DFT results

| crystal | symmetry | system | functional | remark | result | experimental value |
|---|---|---|---|---|---|---|
| AgNa₃H₄O₄ | Cm | - | HSE06@PBE | - | computed lowest direct bandgap 3.022 eV | - |
| ZrV5CN5 | P3m1 | on the lattice of ZrNb5CN5 | r2SCAN | - | mean nearest-neighbour distance 2.181 Å; average distance from the V site to its 6 nearest neighbors 2.201 Å | - |
| Ti5MoN6 | C2/m | -2.4% uniaxial strain along [001] | r2SCAN | - | maximum distance from Mo to its first-shell neighbors 2.175 Å; mean lateral strain ε_lat 0.654 % | - |
| Ti4Se5Te3 | Pm | - | r²SCAN+D3(BJ) | - | average distance from the Ti site to its 6 nearest neighbors 2.649 Å | - |
| HfZr2O6 | C2 | -3% uniaxial strain along [001], other dimensions held | PBE | - | computed band-gap energy 4.58 eV | - |
| SnSiS2Se2 | - | sheet, +1.2% biaxial strain in its plane | PBEsol | doubtful | ionization potential (IP) 5.80 eV | - |
| vanadium molybdenum selenide VMoSe₄ | - | sheet | vdW-DF-cx | - | electron work function 5.51 eV | - |
| Zn₂SSe | Pmn2₁ | - | Stillinger-Weber (force field) | - | atomic volume 21.4 Å^3/atom | - |
| 1T-HfS₂ | - | - | GW (G₀W₀@LDA) | - | computed band-gap energy 1.81 eV | band gap 2.06 eV (20 K, transmittance and thermoreflectance) |
| MgCdZn2S4 | Pm | +3% biaxial strain in the (001) plane, other dimensions held | PET-MAD-S 1.6 (machine-learned potential) | - | E_strain 17.20 meV/atom; mean in-plane normal stress in the tension-positive convention 3.999 GPa | - |
| Ag2PdO2 | Immm | - | rSCAN | - | atomic volume 13.6 Å^3/atom | volume 13.56 Å³/atom (diffraction) |
| Hf4WSi5 | R-3m | at 6 GPa | PBEsol | - | atomic volume 17.2 Å^3/atom | - |
| SnGe3SSe3 | Pm | - | rev-vdW-DF2 | - | formation energy per atom -0.33 eV atom⁻¹ | - |
| wurtzite AlN | P6₃mc | - | LDA | - | Θ_D (elastic) 929.8 K | Debye temperature 1150 K (298 K) |
| AlB₃P₄ | P6̄m2 | - | PBE+D3(BJ) | - | atomic volume 17.5 Å^3/atom | - |
| zirconium titanium nitride Zr₃Ti₄N₇ | Immm | -3% biaxial strain in the (100) plane | PBEsol | - | density of states N(E) averaged over approximately E_F ± 0.4 eV 0.370 states/eV per atom | - |
| alpha-NiS | P6₃/mmc | - | r2SCAN | - | atomic volume 13.1 Å^3/atom | volume 13.60 Å³/atom (diffraction) |
| CsLi2Sb | Fm-3m | - | MACE-MPA-0 (machine-learned potential) | - | elastic constant C11 57.82 GPa; elastic constant C12 10.47 GPa; elastic constant C44 -5.45 GPa | - |
| Hf2TiCN2 | P3m1 | +0.5% biaxial strain in the (11-20) plane | PBE | - | cell parameter a 3.200 Å; cell parameter along the c axis 7.760 Å; mass density 10.78 g/cc; mean nearest-neighbour distance 2.219 Å; distance from nitrogen to the closest atom in its first coordination shell 2.215 Å; maximum distance from N to its first-shell neighbors 2.341 Å | - |
| AlAs | Pa-3 | - | PET-OMat-S (machine-learned potential) | - | atomic volume 21.6 Å^3/atom | AlAs (F-43m): volume 22.67 Å³/atom (diffraction) |
| Bi₂Na₂SO₃ | Imm2 | - | revTPSS | doubtful: it includes the strain energy of another functional's geometry | formation energy per atom -1.14 eV atom⁻¹ | - |
| B₆N₅P | Cm | -1% biaxial strain in the (010) plane | HSE06@PBE | - | computed band-gap energy 2.43 eV | - |
| hafnium cobalt nickel silicide Hf₃Co₄Ni₂Si₆ | F222 | -0.5% biaxial strain in the (001) plane | PBEsol | - | cell parameter a 5.205 Å; b-axis lattice constant 9.571 Å; cell parameter along the c axis 15.73 Å; mass density 8.961 g/cc; mean nearest-neighbour distance 2.346 Å; distance from silicon to the closest atom in its first coordination shell 2.217 Å | - |
| HfSi₂O₆ | C2 | - | PBE | - | computed lowest direct bandgap 5.284 eV | - |
| indium copper oxide InCuO | Cmme | at 10 GPa | PBEsol | - | atomic volume 13.8 Å^3/atom | - |
| HfPtSe3Te | P3m1 | - | optB88-vdW | - | atomic volume 25.8 Å^3/atom | - |
| NbW₃S₆Se₂ | P3m1 | - | PBE | doubtful | density of states N(E) averaged over approximately E_F ± 0.4 eV 0.198 states/eV per atom | - |
| Cs4MgAs2Cl12 | R-3m | -0.5% biaxial strain in the (10-10) plane | PBEsol | - | E_strain 0.246 meV/atom; mean in-plane normal stress in the tension-positive convention -0.176 GPa | - |
| AlBNSb | Pmm2 | - | PBE+D3(BJ) | - | density of states N(E) averaged over approximately E_F ± 0.2 eV 0.243 states/eV per atom | - |
| Zr2SiPb | Pmn21 | -3% uniaxial strain along [010] | MACE-MPA-0 (machine-learned potential) | - | atomic volume 21.1 Å^3/atom | - |
| calcium iron phosphide Ca₂Fe₆P₅ | I4/mmm | - | PBE | - | net magnetization 0.13 Bohr magnetons per atom | - |
| SnC2Si9 | P3 | +2% biaxial strain in the (0001) plane | PBE | - | directionally averaged hole effective mass (harmonic mean) 0.347 mₑ; E_strain 11.06 meV/atom; mean in-plane normal stress in the tension-positive convention 4.960 GPa | - |